When NpHgPbCl6 (P-31c) is calculated with r2SCAN+rVV10 shifted to the HSE06 gap, the RI (long-wavelength limit) is 2.00, the high-frequency dielectric constant is 3.98, the real part of the complex refractive index at 589 nm is 1.86, the static electronic birefringence is 0.037, the birefringence Δn at 589 nm is 0.072 and the energy at which direct absorption first reaches 1 per micrometre is 1.45 eV. We ran r2SCAN+rVV10 on AuLaSb (P6_3/mmc) and found that its volume is 26.6 Å³/atom. In experiments on it, the volume is 26.13 Å³/atom (295 K, diffraction). We ran r2SCAN on Pd6ZrSr (P4/mmm) and found that its unscreened Drude plasma frequency ħω_p is 3.63 eV, its lowest of the three principal unscreened plasma energies is 3.47 eV, its first (lowest) plasmon energy is 8.98 eV, its solar absorptance of an opaque sample is 49 %, its T_lum (film thickness 10 nm) is 13 % and its spectral width of the indefinite-permittivity range is 0.00 eV. When Au2HfAl (Fm-3m) is calculated with r2SCAN, the formation energy from the elements is -0.52 eV per atom. When YLuBa3S6 (R-3c) is calculated with r2SCAN+rVV10, the Ba 5p orbital occupancy per atom is 6.0, the centroid of the occupied Ba 5p PDOS (E_VBM = 0) is -11.82 eV, the Lu 5d orbital occupancy per atom is 2.1, the Lu 4f orbital occupancy per atom is 14, the centroid of the occupied Lu 4f PDOS (E_VBM = 0) is -3.21 eV and the Y 4d orbital occupancy per atom is 1.8. When Al2Ag3La (Cmmm) is calculated with r2SCAN, the compression modulus is 90 GPa. We ran r2SCAN + SOC on strontium hexafluorozirconate (Fm-3m) and found that its split-off energy Δso is 0.031 eV, its valence-band spin splitting is 0.00 meV, its spin-splitting coefficient αVB is 0.00 eV Å, its spin-orbit split-off energy of the conduction band is 0.10 eV and its conduction-band spin splitting is 0.00 meV. We ran r2SCAN+rVV10 on C11H10N4O3S2 (P-1) and found that its C 2p orbital occupancy per atom is 2.6, its centroid of the occupied C 2p PDOS (E_VBM = 0) is -5.21 eV, its H 1s orbital occupancy per atom is 0.6, its centroid of the occupied H 1s PDOS (E_VBM = 0) is -5.04 eV, its O 2p orbital occupancy per atom is 4.7 and its centroid of the occupied O 2p PDOS (E_VBM = 0) is -4.20 eV.